Calculated properties

Formula; Space group; System; experiment; Method; Calculated band gap [eV]
Ga3AlCaO7; P1; [010] axis strained uniaxially by -1%; -; HSE06; 4.77
WTi2C3; Cm; on the lattice of WMo2C3; -; HSE06; 0.00
AgGaTe2; I-42d; -; band gap = 1.32 eV; HSE12s; 1.28
Sn2Ca; Cmcm; -; -; HSE06; 0.00
ThRb2Cl4IBr; Cm; in the unit cell of Cs2ThCl4IBr; -; HSE06; 5.46
AlPtTa; F-43m; -; -; PBEsol; 0.55
Pd4PtTa; P2/m; -; -; HSE06; 0.00
SnRuCo2; Fm-3m; -; -; HSE06; 0.00
Pb2Sn3Si3; P3m1; +1% (10-10) biaxial strain; -; rSCAN; 0.00
ceria (CeO2); Fm-3m; +4.5% shear deformation between [001] and [110]; unstrained CeO2 (Fm-3m): band gap = 3.19 eV; HSE06; 3.51
CuAu-ordered AlGaN2; -; +2.25% shear deformation between [100] and [001]; -; HSEsol; 4.09
InVTiC; P-6m2; -; -; r2SCAN+SOC; 0.00